formula & symmetry & functional & volume [A^3/atom] & observed \\
\hline
Sn$_2$Au$_7$Rb$_4$ & R-3m, no. 166 & DFT (r2SCAN) & 30.4 & volume = 29.88 Å³/atom (diffraction) \\